First-principles data

| Compound | Space group | System | Theory | Volume [Å3/atom] | observed |
|---|---|---|---|---|---|
| trigonal GaInP₂ | P3m1 | +1.5% isotropic strain within the (0001) plane | GFN1-xTB (tight binding) | 25 | - |
| HfO2 | P42/nmc | -1.2% uniaxial strain along [001] | AM05 | 11 | unstrained HfO2 (P21/c): volume 11.53 Å³/atom (diffraction) |
| cubic HgI | Pm3̄m | - | r²SCAN+D3(BJ) | 30 | HgI (I4/mmm): volume 34.92 Å³/atom (150 K, diffraction) |
| rhombohedral NbTaLiKO₆ | R3 | - | DFT-PBEsol | 13 | - |